Computed values

W10AgAu (space group C2/m) by EAM (force field) (remark: without LO-TO splitting) → highest optical phonon frequency at Γ 230 cm-1
TaAs (space group I4_1md), +0.5% uniaxial strain parallel to [001] by SOGGA11 (remark: without LO-TO splitting) → highest optical phonon frequency at Γ 242 cm-1; vs expt.: unstrained TaAs (non-centrosymmetric body-centred tetragonal, I41md): highest zone-centre phonon = 260.9 cm⁻¹ (single crystal, 300 K, polarized Raman scattering)